Calculated properties

When fluorine (space group Fmmm) (at 2 GPa) is calculated with rev-vdW-DF2 (remark: doubtful), the harmonic mean of the directional hole effective masses is 2.369 m₀. When Cs₂CuIrCl₆ (space group Fm3̄m) is calculated with HSE03, the calculated lowest direct band-gap energy E_dir is 1.729 eV. We ran r²SCAN on LuFeSi (space group P4/nmm) and found that its second-order elastic constant C33 is 161.5 GPa, its second-order elastic constant C44 is 54.56 GPa, its isotropic Poisson ratio (VRH) is 0.246, its vL (polycrystal) is 4.953 km/s, its polycrystalline shear wave velocity is 2.875 km/s and its Debye temperature from elastic wave velocities is 373.2 K. We ran vdW-DF2 on Sr₂TaNO₃ (space group Immm) (at 6 GPa) and found that its calculated VBM–CBM gap is 0.69 eV. In experiments on C8H20Cu2I2N4S4 (P-1), a = 7.429, b = 8.076, c = 9.614 Å (single crystal, 296 K, single-crystal X-ray diffraction, on the paper's own axes). When C₈H₂₀Cu₂I₂N₄S₄ (space group P1̄) is calculated with HSE06+D3, the unit cell dimension a is 7.419 angstrom, the lattice constant b is 8.101 angstrom, the cell length c is 9.372 angstrom, the D_calc is 2.271 g/cm3, the average nearest-neighbor distance ⟨dNN⟩ is 1.285 angstrom and the shortest Cu–neighbor distance in the first coordination shell is 2.294 angstrom. When Zr₂MnS₄ (space group Fd3̄m) (ferromagnetic configuration) is calculated with GGA-PBEsol, the density of states N(E) averaged over approximately EF ± 0.4 eV is 0.543 states/eV per atom, the DOS spin polarization near EF is -22.76 % and the largest atomic spin magnetic moment is 3.563 Bohr magnetons. We ran PET-OMat-S (machine-learned potential) on NbWAgCu (space group Pmm2) and found that its lowest ω_opt(Γ) (< 0 if imaginary) is -74.36 1/cm. When CaAu₃Ni₂ (space group P6/mmm) (keeping the BaAu₃Ni₂ lattice) is calculated with vdW-DF-cx, the net magnetic moment μ is 0.00 μB per atom. We ran CHGNet 0.3.0+D3(BJ) (machine-learned potential) on Sr₃Al₃Si₂SbO₁₄ (space group P321) and found that its bulk modulus B is 101 GPa. When CeBiTe (space group P4/nmm) ((100) biaxial strain, ε = -4.5%) is calculated with r²SCAN (remark: doubtful: the cells may be in different spin or electronic states, so their differences needn't come from the stated change), the density of states N(E) averaged over approximately EF ± 0.2 eV is 1.757 states/eV per atom, the DOS spin polarization near EF is 86.65 % and the largest atomic spin magnetic moment is 0.804 Bohr magnetons. When RhCo2Fe9 (space group P4/mmm) is calculated with v2-sregTM, the density of states N(E) averaged over approximately EF ± 0.4 eV is 1.618 states/eV per atom. We ran HSE06 on YNi2Ga (space group P63/mmc) and found that its calculated VBM–CBM gap is 0.00 eV.